Simulation summary

Ag3PO3 in R3c / PBE+D3 / formation energy per atom: -0.82 eV per atom
AuInSSe in R3m / SevenNet-l3i5 (machine-learned potential) / formation energy per atom: -0.17 eV per atom
ZrSi5C6 in P3m1 / PBE / formation energy per atom: -0.15 eV per atom
SiSn in Pm-3m / vdW-DF-cx / formation energy per atom: 0.36 eV per atom
In7GaP6As2 in Pm / PBE / formation energy per atom: -0.28 eV per atom
Ga<sub>4</sub>C in P-43m / PBEsol+D3(BJ) / formation energy per atom: 0.50 eV per atom
rock-salt PbSe in Fm-3m / rev-vdW-DF2 / formation energy per atom: -0.57 eV per atom; vs experiment: formation enthalpy -99.6 kJ/mol
marcasite-type FeSe2 in Pnnm / PET-OMat-S (machine-learned potential) (remark: doubtful: it includes the strain energy of another functional's geometry) / formation energy per atom: -0.35 eV per atom; vs experiment: formation enthalpy -109 kJ/mol (give or take 0.052, at 298 K)
BiTaO<sub>4</sub> in I4<sub>1</sub>/amd / PBEsol / formation energy per atom: -2.15 eV per atom
RbLiTa2O6 in Fm-3m / MACE-MPA-0+D3(BJ) (machine-learned potential) / formation energy per atom: -2.76 eV per atom
Ti6BSnSi in P-6 / PBEsol / formation energy per atom: -0.58 eV per atom
Hf<sub>3</sub>Zr<sub>3</sub>AlSn in R-3 / r2SCAN / formation energy per atom: -0.26 eV per atom
RbYCdN<sub>2</sub> in P-4m2 / LDA / formation energy per atom: -0.57 eV per atom
Zr<sub>4</sub>IrCu<sub>3</sub> in P4/mmm / MACE-MPA-0 (machine-learned potential) / formation energy per atom: -0.31 eV per atom
PbCd<sub>5</sub>Se<sub>6</sub> in P3m1 / PW91 (remark: doubtful: it includes the strain energy of another functional's geometry) / formation energy per atom: -0.58 eV per atom
LaNi<sub>9</sub>Ge<sub>4</sub> in I4/mcm / PBE / formation energy per atom: -0.41 eV per atom
rock-salt SnAs / r2SCAN / formation energy per atom: -0.07 eV per atom
Ba<sub>2</sub>SrTi<sub>3</sub>O<sub>9</sub> in Amm2 / r2SCAN (remark: doubtful: it includes the strain energy of another functional's geometry) / formation energy per atom: -3.39 eV per atom
Hf<sub>2</sub>TiVN<sub>4</sub> in P4mm / PET-OMat-S (machine-learned potential) / formation energy per atom: -1.59 eV per atom
Ba3Sr2Bi3 in P-4m2 / PBE / formation energy per atom: -0.66 eV per atom
In8P3As5 in Amm2, Amm2 order with 42% unlike pairs / LAK (remark: doubtful: it includes the strain energy of another functional's geometry) / formation energy per atom: -0.44 eV per atom
BaAl<sub>2</sub>TiO<sub>6</sub> in R32 / PBE / formation energy per atom: -2.66 eV per atom
PtSi in Pm-3m / PET-OMAD-S (machine-learned potential) / formation energy per atom: -0.30 eV per atom; vs experiment: PtSi (Pnma): formation enthalpy -120 kJ/mol (298.15 K)
TaNb2VC3 in R3m / PBEsol (remark: doubtful: it includes the strain energy of another functional's geometry) / formation energy per atom: -0.60 eV per atom
WMoSe4 in P-6m2 / optB88-vdW / formation energy per atom: -0.57 eV per atom
Sn<sub>3</sub>Ge<sub>4</sub>Si<sub>3</sub> in Cm / revTPSS / formation energy per atom: 0.11 eV per atom
HfPtTe<sub>4</sub> in P2/m / PBE+D3(BJ) / formation energy per atom: -0.47 eV per atom
TiPO<sub>3</sub>, 2D sheet / LDA (remark: doubtful: it includes the strain energy of another functional's geometry) / formation energy per atom: -2.24 eV per atom
SnCdSeTe in P4mm / LDA / formation energy per atom: -0.32 eV per atom
Bi<sub>4</sub>S<sub>3</sub>Te<sub>3</sub> in C2/m / r²SCAN+D4 (remark: doubtful: it includes the strain energy of another functional's geometry) / formation energy per atom: -0.32 eV per atom
Hf2Nb2CN3 in R-3m / PBEsol / formation energy per atom: -1.38 eV per atom
3C-SiC in F-43m / PET-MAD-S 1.6 (machine-learned potential) (remark: doubtful: it includes the strain energy of another functional's geometry) / formation energy per atom: -0.34 eV per atom; vs experiment: formation enthalpy -62.7 kJ/mol (3C, 298 K)